Calculated properties

hexagonal molybdenum phosphide(11-20) surface, thickness t = 8.0 Å by GGA-PBEsol => DOS within ~0.2 eV of EF 0.916 states/eV per atom
orthorhombic NiCoB2(010) surface [Amm2], thickness t = 5.7 Å by r²SCAN (remark: doubtful: it includes the strain energy of another functional's geometry) => E_surf 2.98 J m-2
FeTi2S4 [C2/m] by AM05 => theoretical energy band gap 0.00 eV
monoclinic Pt2SSeTe2 [Pm] by PBE+D3(BJ) => DOS within ~0.4 eV of EF 0.302 states/eV per atom, Hill-averaged shear modulus GH 43.37 GPa, Hill-averaged Young's modulus 109.3 GPa, Poisson's ratio from the Hill-averaged bulk and shear moduli 0.260
orthorhombic NiCo3B2(110) surface [Fmm2], thickness t = 7.2 Å by SevenNet-0 (machine-learned potential) => E_surf 2.09 J m-2
Sn3SiO8 [P2/m] by GGA-PBEsol => formation energy -1.92 eV/atom
epsilon-tantalum mononitride [P-62m] by GGA-PBEsol => unit cell dimension a 5.174 Å, unit-cell parameter c 2.895 Å, D_calc 14.47 g/cm3, avg. NN distance rNN 2.074 Å, smallest interatomic separation 2.035 Å; vs experiment: a = 5.191, c = 2.906 Å (ε, hexagonal), density = 14.3 g/cm³ (ε, hexagonal)
orthorhombic CdSb (cadmium antimonide) [Pbca], (001) surface, thickness t = 8.5 Å by r²SCAN => E_surf 0.32 J m-2
trigonal ZnTa2S4 [P-3m1], Cd on the Zn site, 1 of 4 replaced by MS2 (remark: doubtful: it includes the strain energy of another functional's geometry) => substitution energy E_sub 0.67 eV
Ag3In [Cmmm], neutral Ag-on-In antisite, under +0.5% of biaxial strain in the (110) plane, 32-atom cell by GGA-PBEsol => DOS within ~0.4 eV of EF 0.287 states/eV per atom
trigonal AlGaNP [P3m1] by GGA-PBE => bulk modulus B 110 GPa
trigonal SnGe5Si2 [P3m1], neutral missing Sn atom, 32-atom cell, chemical potentials of the pure elements by SevenNet-l3i5 (machine-learned potential) => ΔEf 0.96 eV
hexagonal niobium disilicide(0001) surface, thickness t = 11.0 Å by GGA-PBE (remark: doubtful: it includes the strain energy of another functional's geometry) => E_surf 2.24 J m-2
Fe3Ge [Pm-3m] by r²SCAN => DOS within ~0.2 eV of EF 0.406 states/eV per atom, average Fermi velocity 5.180 10⁵ m/s, spin polarisation near the Fermi level 9.28 %, largest single-site spin moment (m_max) 2.708 Bohr magnetons; vs experiment: ordered moment = 2.2 μB (for Fe, by magnetisation measurements)
wurtzite InAs [P63mc] by HSE => theoretical energy band gap 0.22 eV; vs experiment: InAs (wurtzite, P63mc): band gap = 0.44 eV (nanostructure, 300 K, polarized photocurrent spectroscopy)
Ge3Si5 [Pm] by HSE => theoretical energy band gap 1.16 eV
Nb2WMo2 [R-3m], (0001) surface, 9.2 Å film by PET-MAD-S 1.6 (machine-learned potential) => E_surf 3.24 J m-2
orthorhombic W3V(010) surface [Cmmm], thickness t = 8.9 Å by r²SCAN+SOC (remark: doubtful: it includes the strain energy of another functional's geometry) => E_surf 3.42 J m-2
BaTaS3 [P63/mmc], neutral S vacancy, 30-atom cell, from the pure elements by PET-MAD-S 1.6 (machine-learned potential) => ΔEf 3.06 eV
Al4Ga2PAs2Sb3 [Pm] by GGA-PBE => direction-averaged hole mass mh (harmonic mean) 0.271 mₑ, mixing enthalpy with respect to Pm Ga6PAs2Sb3 and Pm Al6PAs2Sb3 7.700 meV/atom
monoclinic NiV2O6 (nickel metavanadate) [C2/m], two-dimensional crystal, 2 ML by rev-vdW-DF2 => largest single-site spin moment (m_max) 1.476 Bohr magnetons
SnGeSeTe [Pm], sheet, 2 layers by PBE0@PBE (remark: doubtful) => IP 5.30 eV
tetragonal MgLiAs(100) surface [P4/nmm], thickness t = 9.8 Å by GGA-PBEsol => avg. NN distance rNN 2.550 Å, geometric slab thickness excluding atomic radii 8.499 Å, smallest interatomic separation 2.448 Å
scheelite hafnium germanate, N on the O site, 1 of 16 replaced by r²SCAN => total spin magnetic moment of the cell 1 Bohr magnetons, largest single-site spin moment (m_max) 0.578 Bohr magnetons
MoSeTe [C2/m], sheet, 1 layer by optB86b-vdW => electron affinity χ 4.03 eV
orthorhombic SnGe3O8 [Cmmm], neutral Sn antisite on the Ge site (site 1 of 2), 24-atom cell, chemical potentials of the pure elements by GGA-PBE (remark: doubtful: it includes the strain energy of another functional's geometry) => ΔEf 0.55 eV
Sn2ZrS6, neutral missing Sn atom in a sheet, 27-site supercell by PBE0@PBE (remark: doubtful) => IP 7.17 eV
monoclinic Mg4Pb2I11Br [Pm] by TPSS => theoretical energy band gap 2.53 eV
cubic diamond (carbon), (111) surface, 14.4 Å thick hydrogen-passivated film by RPBE+D3 => theoretical Eg^dir 2.525 eV; vs experiment: bulk C (diamond, Fd-3m): smallest direct gap = 7.4 eV (300 K)
orthorhombic In3NPAs [Imm2] by SevenNet-0 (machine-learned potential) => formation energy 0.02 eV/atom
Mg2CdZnO4 [P4/mmm] by PBE+D3(BJ) => theoretical widest gap in the density of states around EF 0.239 eV, theoretical energy gap between occupied and unoccupied states 0.239 eV
tetragonal Zn2AuV [P4/mmm] by PET-OMAD-S (machine-learned potential) => formation energy -0.07 eV/atom